Calculated properties

formula	space group	case	theory	remark	result	expt.
RbCl	Pm-3m	+3.6% uniaxial strain along [110], other dimensions held	HSE06@PBE	-	calculated minimum direct band gap 6.303 eV	unstrained RbCl (rocksalt, Fm-3m): band gap 8.2 eV (80 K, direct, Γ15(3/2)-Γ1 interband threshold, optical absorption)
hexagonal Ru3Ga	#194	-	PET-OMat-S (machine-learned potential)	-	heat of formation 0.1 eV per atom	-
tetragonal ordered Hf0.5Zr0.5N	#123	biaxially strained by +3% in the (001) plane, cell otherwise fixed	PBE	-	density of states N(E) averaged over approximately EF ± 0.2 eV 0.334 states/eV per atom; mean Fermi speed 9.658 10⁵ m/s; strain energy per atom 40.23 meV per atom; mean in-plane stress σ∥ (positive = tensile) 16.54 GPa	-
β-Sn3N4	-	uniaxial strain ε = +2% along [0001]	PBE0	-	calculated VBM–CBM gap 2.0 eV	unstrained Sn3N4 (Fd-3m): band gap 1.6 eV (powder, soft X-ray absorption and emission spectroscopy)
cubic SrSnCrNbO6	#216	-	PBE	not the ground state	V/N 13 Å^3/atom	-
tetragonal perovskite PbTiO3	-	at 16 gigapascals	PBE0	-	calculated VBM–CBM gap 3.3 eV	-
monoclinic TaP2	#12	-	PBE	-	V/N 16 Å^3/atom	-
ThTe3	-	sheet	PET-OMat-S (machine-learned potential)	-	lowest optical phonon frequency at Γ (imaginary shown as negative) 25.10 cm-1	-
hexagonal Mo3TiS8	#187	-	rev-vdW-DF2	-	calculated VBM–CBM gap 0.0 eV	-
orthorhombic MnVC2	#38	-	PBEsol	-	heat of formation 0.2 eV per atom	-
rhombohedral Ga13Ge2	#166	-	RPBE	-	V/N 26 Å^3/atom	-
cubic Sr2TiSnO6	#225	at 3 gigapascals	vdW-DF-C09	-	V/N 13 Å^3/atom	-